DFT results

[MACE-MPA-0 (machine-learned potential)] calcium pyroniobate (C2/m, #12): V/N = 16.7 Å³ per atom; vs measured: Ca2Nb2O7 (Pna21): volume 12.73 Å³/atom (293 K, diffraction)
[r2SCAN] Ta₇Pd₆ (R3̄m, #166): V/N = 16.5 Å³ per atom
[PET-OMAD-S (machine-learned potential)] Rh₄AuMg₃ (I4₁/amd, #141): V/N = 14.7 Å³ per atom
[r2SCAN] Ti2CuAl (Pmmm), at 12 GPa: V/N = 13.9 Å³ per atom